Calculated properties

[HSE06 hybrid DFT] Mg2PdH4 [I4/mmm]: elastic stiffness constant C33 = 178.8 GPa, elastic stiffness constant C44 = 33.55 GPa, isotropic Poisson ratio (VRH) = 0.286, longitudinal sound speed in the polycrystalline material = 5.403 km s⁻¹, polycrystalline shear wave velocity = 2.958 km s⁻¹, Debye characteristic temperature from elastic data = 469.2 K
[DFT (PBEsol)] NbTi3C2N2 [I4/mmm]: elastic stiffness constant C33 = 650.1 GPa, elastic stiffness constant C44 = 185.3 GPa, isotropic Poisson ratio (VRH) = 0.212, longitudinal sound speed in the polycrystalline material = 9.796 km s⁻¹, polycrystalline shear wave velocity = 5.921 km s⁻¹, Debye characteristic temperature from elastic data = 907.4 K
[HSE06 hybrid DFT] ZrWMo2Si8 [P4/mmm]: elastic stiffness constant C33 = 435.6 GPa, elastic stiffness constant C44 = 200.6 GPa, isotropic Poisson ratio (VRH) = 0.169, longitudinal sound speed in the polycrystalline material = 7.904 km s⁻¹, polycrystalline shear wave velocity = 4.990 km s⁻¹, Debye characteristic temperature from elastic data = 678.4 K
[DFT-LDA] Cs4ZnP2 [R-3m]: elastic stiffness constant C33 = 36.95 GPa, elastic stiffness constant C44 = 4.77 GPa, highest phonon frequency at q = 0 for the cell used in the calculation = 422.0 cm-1, isotropic Poisson ratio (VRH) = 0.325, longitudinal sound speed in the polycrystalline material = 2.603 km s⁻¹, polycrystalline shear wave velocity = 1.327 km s⁻¹
[HSE12s] Al4NPAs2 [P-42m]: elastic stiffness constant C33 = 156.5 GPa, elastic stiffness constant C44 = 73.83 GPa, isotropic Poisson ratio (VRH) = 0.258, Vickers hardness (empirical model) = 8.913 GPa, longitudinal sound speed in the polycrystalline material = 7.258 km s⁻¹, polycrystalline shear wave velocity = 4.144 km s⁻¹
[DFT (PBEsol)] Ti6VMoC4 [R3m]: elastic stiffness constant C33 = 305.1 GPa, elastic stiffness constant C44 = 40.88 GPa, isotropic Poisson ratio (VRH) = 0.360, longitudinal sound speed in the polycrystalline material = 6.667 km s⁻¹, polycrystalline shear wave velocity = 3.115 km s⁻¹, Debye characteristic temperature from elastic data = 450.6 K
[DFT (PBEsol)] ilmenite-type magnesium titanium trioxide: elastic stiffness constant C33 = 270.7 GPa, elastic stiffness constant C44 = 82.37 GPa, isotropic Poisson ratio (VRH) = 0.281, longitudinal sound speed in the polycrystalline material = 8.687 km s⁻¹, polycrystalline shear wave velocity = 4.795 km s⁻¹, Debye characteristic temperature from elastic data = 733.5 K [observed: longitudinal speed of sound 8.38 km/s (ilmenite structure, polycrystal), transverse speed of sound 4.49 km/s (ilmenite structure, polycrystal), Debye temperature 687 K (from elastic constants, from the density and sound velocities measured by Liebermann)]
[DFT (PBEsol)] ScRhH6 [R-3m]: elastic stiffness constant C33 = 150.0 GPa, elastic stiffness constant C44 = 32.62 GPa, isotropic Poisson ratio (VRH) = 0.298, longitudinal sound speed in the polycrystalline material = 5.798 km s⁻¹, polycrystalline shear wave velocity = 3.108 km s⁻¹, Debye characteristic temperature from elastic data = 539.3 K
[DFT (PBEsol)] Zr2V2W3 [R-3m]: elastic stiffness constant C33 = 297.0 GPa, elastic stiffness constant C44 = 55.45 GPa, isotropic Poisson ratio (VRH) = 0.384, longitudinal sound speed in the polycrystalline material = 4.702 km s⁻¹, polycrystalline shear wave velocity = 2.039 km s⁻¹, Debye characteristic temperature from elastic data = 270.8 K
[DFT (PBEsol)] BaMg4Ga2Al [P4/mmm]: elastic stiffness constant C33 = 75.20 GPa, elastic stiffness constant C44 = 31.69 GPa, isotropic Poisson ratio (VRH) = 0.229, longitudinal sound speed in the polycrystalline material = 4.793 km s⁻¹, polycrystalline shear wave velocity = 2.843 km s⁻¹, Debye characteristic temperature from elastic data = 322.6 K
[HSE06 hybrid DFT] HfTaGaC [P-3m1]: elastic stiffness constant C33 = 303.9 GPa, elastic stiffness constant C44 = 135.2 GPa, isotropic Poisson ratio (VRH) = 0.216, longitudinal sound speed in the polycrystalline material = 5.347 km s⁻¹, polycrystalline shear wave velocity = 3.219 km s⁻¹, Debye characteristic temperature from elastic data = 428.2 K
[DFT (PBEsol)] LuZrPd2Sb2 [P-3m1]: elastic stiffness constant C33 = 111.9 GPa, elastic stiffness constant C44 = 38.31 GPa, isotropic Poisson ratio (VRH) = 0.340, longitudinal sound speed in the polycrystalline material = 4.004 km s⁻¹, polycrystalline shear wave velocity = 1.972 km s⁻¹, Debye characteristic temperature from elastic data = 243.4 K
[DFT (PBEsol)] kesterite Ag2ZnSiSe4: elastic stiffness constant C33 = 71.15 GPa, elastic stiffness constant C44 = 20.56 GPa, isotropic Poisson ratio (VRH) = 0.371, longitudinal sound speed in the polycrystalline material = 3.921 km s⁻¹, polycrystalline shear wave velocity = 1.777 km s⁻¹, Debye characteristic temperature from elastic data = 208.3 K
[HSE06 hybrid DFT] CaPtP [I4_1md]: elastic stiffness constant C33 = 215.2 GPa, elastic stiffness constant C44 = 43.46 GPa, isotropic Poisson ratio (VRH) = 0.326, longitudinal sound speed in the polycrystalline material = 4.649 km s⁻¹, polycrystalline shear wave velocity = 2.361 km s⁻¹, Debye characteristic temperature from elastic data = 292.6 K
[r2SCAN meta-GGA] Ti2Ir3Al [P4/mmm]: elastic stiffness constant C33 = 381.0 GPa, elastic stiffness constant C44 = 103.7 GPa, isotropic Poisson ratio (VRH) = 0.300, longitudinal sound speed in the polycrystalline material = 5.443 km s⁻¹, polycrystalline shear wave velocity = 2.910 km s⁻¹, Debye characteristic temperature from elastic data = 397.8 K
[DFT (PBEsol)] ZrPt6Al [P4/mmm]: elastic stiffness constant C33 = 351.6 GPa, elastic stiffness constant C44 = 124.5 GPa, isotropic Poisson ratio (VRH) = 0.323, longitudinal sound speed in the polycrystalline material = 4.678 km s⁻¹, polycrystalline shear wave velocity = 2.391 km s⁻¹, Debye characteristic temperature from elastic data = 321.5 K